| compound | symmetry | system | functional | remark | result | lab value |
|---|---|---|---|---|---|---|
| TiZrHf$_{2}$O$_{8}$ | No. 35 | - | PW91 | doubtful | electron effective mass 1.49 m_e | - |
| Al | - | - | PET-OMAD-S (machine-learned potential) | - | V/N 16.2 A^3/atom | volume 16.41 Å³/atom (diffraction) |
| SnBiSbTe4 | - | sheet, +3% uniaxial strain in its plane, at right angles to a shortest lattice vector, other dimensions held | DFT (PBE) | - | ionization potential (IP) 5.09 eV | - |
| SnSi$_{7}$ | No. 156 | +1% biaxial strain in the (0001) plane | DFT (PBEsol) | - | calculated bandgap 0.00 eV | - |